First-principles data

Formula  Space group  Case  Theory  Remark  Result  expt.
Mo2Se3Te  P3m1  -1% biaxial strain in the (0001) plane  PBE+D3(BJ)  doubtful  average ε_∞ 15.67; direction-averaged n(0) 3.959  -
hexagonal tungsten disilicide  P6_222  +2.4% (0001) biaxial strain, out-of-plane dimension fixed  SevenNet-l3i5 (machine-learned potential)  without LO-TO splitting  highest Γ-point phonon frequency 337 1/cm  WSi2 (I4/mmm): highest zone-centre phonon = 450 cm⁻¹ (film, Raman scattering)
CdZn3Se2Te2  Pm  at 1 GPa  r²SCAN  -  average volume per atom 26.5 Å3/atom  -
ordered W0.2Mo0.8  Fmmm  -  PBEsol  -  a 3.139 Å; b lattice parameter 4.439 Å; c lattice constant 22.17 Å; crystallographic density D_x 12.21 g/cm3; mean nearest-neighbour distance 2.712 Å; shortest W nearest-neighbour distance 2.718 Å  -
SrIn2P2  P6_3/mmc  -  PBE  -  m_h* (harmonic average over directions) 0.104 mₑ  -
GaY3N4  P-43m  -  LDA  -  m_h* (harmonic average over directions) 1.371 mₑ  -
Ta2CN  P-6m2  -  PBEsol  -  crystallographic density D_x 14.73 g/cm3; mean nearest-neighbour distance 2.228 Å  -
WMoS2Se2  P3m1  +1% biaxial strain in the (0001) plane, other dimensions held  LDA  -  m_h* (harmonic average over directions) 0.685 mₑ  -
Tl2Te5  I4/m  -  PBEsol  -  bulk modulus K 19 GPa  -
SrH4O3  Pmc2_1  biaxial ε_∥ = -1.6%, (100) plane  PBE+D3(BJ)  doubtful  m_h* (harmonic average over directions) 2.829 mₑ  -
NbTaCSi  R3m  -  SevenNet-l3i5 (machine-learned potential)  -  heat of formation -0.57 eV atom⁻¹  -
Fe7Co5Ni2  P2/m  biaxial ε_∥ = -1%, (001) plane  PBEsol  -  net magnetic moment μ 2.05 Bohr magnetons per atom  -